| Compound | Space group | Case | Method | Remark | Result | lab value |
|---|---|---|---|---|---|---|
| HfTiN2 | P4/mmm | - | BLYP | - | density of electronic states g(E) within roughly 0.4 eV on either side of the Fermi level 0.409 states/eV per atom | - |
| TaNb3O8 | Cmmm | - | DFT (PBEsol) | - | density of electronic states g(E) within roughly 0.4 eV on either side of the Fermi level 0.469 states/eV per atom | - |
| NbMoS3Se | P3m1 | - | r²SCAN+D3(BJ) | - | density of electronic states g(E) within roughly 0.4 eV on either side of the Fermi level 0.348 states/eV per atom | - |
| TaWTe4 | P-6m2 | neutral missing W atom, 24-site supercell | optB88-vdW | - | density of electronic states g(E) within roughly 0.4 eV on either side of the Fermi level 0.679 states/eV per atom | - |
| TaMoC2 | Imm2 | W substitutional on Ta, 25% W doping | DFT (PBEsol) | - | density of electronic states g(E) within roughly 0.4 eV on either side of the Fermi level 0.445 states/eV per atom | - |
| FePd | R-3m | - | DFT (PBE) | - | density of electronic states g(E) within roughly 0.4 eV on either side of the Fermi level 0.974 states/eV per atom; spin polarization near the Fermi level -65.05 %; largest on-site spin moment 2.910 μ_B | FePd (CuAuI type, P4/mmm): ordered moment = 2.85 μB (for Fe) |
| SrCu4As2 | R-3m | S substitutional on As, 7.14% S doping | DFT (PBE) | - | density of electronic states g(E) within roughly 0.4 eV on either side of the Fermi level 0.225 states/eV per atom | - |
| AlSb | - | sheet | DFT (r2SCAN) | - | density of electronic states g(E) within roughly 0.4 eV on either side of the Fermi level 0.486 states/eV per atom | - |
| Pd4Si3Ge | Pm | - | DFT (r2SCAN) | - | density of electronic states g(E) within roughly 0.4 eV on either side of the Fermi level 0.245 states/eV per atom | - |
| MnFe3 | Pm-3m | - | WC | doubtful | density of electronic states g(E) within roughly 0.4 eV on either side of the Fermi level 1.554 states/eV per atom | - |
| BaAlSi | P-6m2 | La substitutional on Ba, 1 out of 8 | DFT (PBEsol) | - | density of electronic states g(E) within roughly 0.4 eV on either side of the Fermi level 0.492 states/eV per atom | - |
| AlB2-type TiB2 | P6/mmm | - | vdW-DF-C09 | - | density of electronic states g(E) within roughly 0.4 eV on either side of the Fermi level 0.127 states/eV per atom | - |
| L10 NiPt | P4/mmm | - | DFT (PBE) | - | density of electronic states g(E) within roughly 0.4 eV on either side of the Fermi level 1.444 states/eV per atom; spin polarization near the Fermi level -42.98 %; largest on-site spin moment 0.764 μ_B | Ni0.5Pt0.5 (alloy, Fm-3m): ordered moment = 0.28 μB (for Ni, magnetic diffuse neutron scattering) |
| ScHf3 | P63/mmc | Ti substitutional on Sc, 1 out of 6 | DFT (PBE) | - | density of electronic states g(E) within roughly 0.4 eV on either side of the Fermi level 0.913 states/eV per atom | - |
| Ta5TiC6 | Cmmm | Ge substitutional on C (site 1 of 4), 8.33% Ge doping | DFT (PBE) | - | density of electronic states g(E) within roughly 0.4 eV on either side of the Fermi level 0.310 states/eV per atom | - |
| TiMoTe4 | P-6m2 | - | optB88-vdW | - | density of electronic states g(E) within roughly 0.4 eV on either side of the Fermi level 0.400 states/eV per atom | - |
| Hf2Ti3N5 | R-3m | C substituting for N (next to 3 Hf and 3 Ti), 20% C | DFT (PBE) | - | density of electronic states g(E) within roughly 0.4 eV on either side of the Fermi level 0.351 states/eV per atom | - |
| In3GaTe4 | P-1 | - | DFT (PBE) | - | density of electronic states g(E) within roughly 0.4 eV on either side of the Fermi level 0.413 states/eV per atom | - |
| In2CO | P3m1 | - | DFT (r2SCAN) | - | density of electronic states g(E) within roughly 0.4 eV on either side of the Fermi level 0.156 states/eV per atom | - |
| PtSe2 | - | sheet | GFN1-xTB (tight binding) | doubtful: the average over energy may be far from the value at the Fermi level itself, and can even change the other way | density of electronic states g(E) within roughly 0.4 eV on either side of the Fermi level 0.063 states/eV per atom | - |
| ZrGeSi | F222 | - | DFT (PBE) | - | density of electronic states g(E) within roughly 0.4 eV on either side of the Fermi level 0.333 states/eV per atom | - |
| TaWN2 | Pmm2 | Ru substitutional on Ta (site 2 of 2), 1 out of 6 | AM05 | - | density of electronic states g(E) within roughly 0.4 eV on either side of the Fermi level 0.367 states/eV per atom | - |
| Ti5NbN6 | P-3m1 | Zr substituting for Nb, 1 in 4 | DFT (PBEsol) | - | density of electronic states g(E) within roughly 0.4 eV on either side of the Fermi level 0.409 states/eV per atom | - |
| AlB2-type NbB2 | - | Mo substitutional on Nb, 1 out of 8 | DFT (LDA) | - | density of electronic states g(E) within roughly 0.4 eV on either side of the Fermi level 0.336 states/eV per atom | - |